First-principles data

## HgTe [P3_221, No. 154]
PBEsol results
theoretical smallest direct gap: 0.551 eV
expt.: HgTe (F-43m): band gap = 0 eV (a semimetal, at an unstated temperature)

## CsRbPdIBr5 [Imm2, No. 44], [010]–[100] shear strain: +4.5%
PBEsol results
remark: doubtful: the gap is so narrow that the bands may be crossed or inverted
theoretical smallest direct gap: 0.139 eV

## cubic perovskite PbHfO3, optimization started from an orthorhombic Pmmm cell
HSE06 results
theoretical smallest direct gap: 3.544 eV
expt.: PbHfO3 (perovskite, Pbam): band gap = 3.4 eV (optical measurement)

## Ti2Sn3O10 [Cmmm, No. 65], [001]–[010] shear strain: +4.5%
HSE06+D3(BJ) results
theoretical smallest direct gap: 3.306 eV

## RbI, isolated sheet
HSEsol results
theoretical smallest direct gap: 4.965 eV

## 2H-WSe2, under 6 GPa
PBE+D3(BJ) results
theoretical smallest direct gap: 1.494 eV
expt.: WSe2 (P63/mmc) at ambient pressure: smallest direct gap = 1.62 eV (spectroscopic ellipsometry)

## Mg2SnSiO6 [R3]
PBE0 results
theoretical smallest direct gap: 5.890 eV

## ordered Sn0.5Si0.5O2 [Pc, No. 7], (001) plane strained biaxially by +1%
HSE06@PBE results
theoretical smallest direct gap: 4.414 eV